DFT results

## monoclinic N2Se3O in Cc
r²SCAN+D3(BJ) results
remark: doubtful: two programs disagree under rVV10
volume: 19.7 Å³ per atom

## trigonal RbPtO6Cl in P312, under uniaxial strain of +1% in the [0001] direction
optB88-vdW results
volume: 15.2 Å³ per atom

## orthorhombic intermetallic HfTi2V6Mn3 in Immm, biaxial ε∥ = -1.2%, (001) plane
DFT-PBEsol results
volume: 13.1 Å³ per atom

## 1T-MnSe2 in P-3m1, +0.75% biaxial strain in the (0001) plane
rVV10 results
volume: 21.3 Å³ per atom
experiment: unstrained MnSe2 (Pa-3): volume 22.02 Å³/atom (diffraction)

## CaAg2Si2 in I4/mmm
MACE-MPA-0 (machine-learned potential) results
volume: 19.6 Å³ per atom

## tetragonal intermetallic Pd3FeCu2 in P4/mmm
DFT (LDA) results
volume: 12.8 Å³ per atom

## CuGaW2O6 in R3, -0.8% biaxial strain in the (0001) plane
r²SCAN+SOC results
volume: 10.4 Å³ per atom

## GaAl3N4 in P3m1, +2.4% uniaxial strain along [0001]
DFT-PBEsol results
volume: 10.9 Å³ per atom

## tetragonal intermetallic HfWSn in I4/mmm
DFT-r2SCAN results
volume: 20.2 Å³ per atom

## CdAlSbSe in R3m
DFT-PBEsol results
volume: 28.4 Å³ per atom

## Mg2CdZnO4 in I-42m
PBEsol+D3(BJ)+U results
volume: 12.4 Å³ per atom

## monoclinic AsTe2 in C2/m
DFT-r2SCAN results
volume: 29.7 Å³ per atom

## tetragonal intermetallic Hg5AuCu2 in I4/mmm
DFT-HSE06 results
volume: 19.0 Å³ per atom

## cubic intermetallic HfAuCuZn in F-43m
DFT (LDA) results
volume: 15.1 Å³ per atom

## Cd3S2Se in P63mc
r²SCAN+D3(BJ)-ATM results
volume: 26.2 Å³ per atom

## tetragonal intermetallic HfAg5 in P4/mmm
DFT-HSE06 results
volume: 18.4 Å³ per atom

## chalcopyrite MgSiP2 in I-42d
PET-OMAD-S (machine-learned potential) results
volume: 20.7 Å³ per atom
experiment: volume 20.65 Å³/atom (diffraction)

## tetragonal tungsten arsenide W3As4 in I4/mmm
DFT-HSE06 results
volume: 15.7 Å³ per atom

## Pb3TeO4I2 in Amm2
DFT-PBEsol results
volume: 21.9 Å³ per atom

## ThCr2Si2-type BaZn2As2
SevenNet-l3i5 (machine-learned potential) results
volume: 23.9 Å³ per atom
experiment: BaZn2As2 (Pnma): volume 23.19 Å³/atom (diffraction)

## trigonal B6P2AsSb3 in P3m1
MS1 results
volume: 15.2 Å³ per atom

## trigonal BaSr2ZrAl2O9 in P-3m1, biaxial ε∥ = -0.5%, (0001) plane
DFT-HSE06 results
volume: 12.2 Å³ per atom

## orthorhombic intermetallic Ru2CuAl3 in Cmmm, at a pressure of 5 GPa
DFT-HSE06 results
volume: 12.7 Å³ per atom

## hexagonal sodium calcium lutetium hydride NaCaLuH6 in P-6, at a pressure of 10 GPa
DFT-r2SCAN results
volume: 9.3 Å³ per atom

## monoclinic zinc pyroarsenate (Zn2As2O7) in C2/m, at a pressure of 15 GPa
PET-OMat-S (machine-learned potential) results
volume: 11.1 Å³ per atom
experiment: Zn2As2O7 (C2/c) at ambient pressure: volume 12.13 Å³/atom (240 K, diffraction)

## Si3C2Ge in I-4m2, +3% biaxial strain in the (100) plane
DFT-HSE06 results
volume: 13.6 Å³ per atom

## ferroelectric LiTaO3 in R3c
MACE-MPA-0 (machine-learned potential) results
volume: 10.9 Å³ per atom
experiment: volume 10.56 Å³/atom (diffraction)

## cubic gallium tantalate (GaTaO4) in F-43m
mBEEF results
volume: 24.7 Å³ per atom

## triclinic intermetallic Nb5V3Au4 in P1
HISS results
volume: 16.6 Å³ per atom

## trigonal strontium molybdenum fluoride SrMoF6 in P312
DFT-PBEsol results
volume: 16.9 Å³ per atom

## α-bismuth(III) telluride, at a pressure of 3 GPa
DFT (LDA) results
volume: 31.0 Å³ per atom
experiment: Bi2Te3 (R-3m) at ambient pressure: volume 33.87 Å³/atom (diffraction)

## orthorhombic intermetallic V2Ni2PtPd in Pmm2, biaxial ε∥ = -1.5%, (100) plane
CHGNet 0.3.0 (machine-learned potential) results
volume: 13.0 Å³ per atom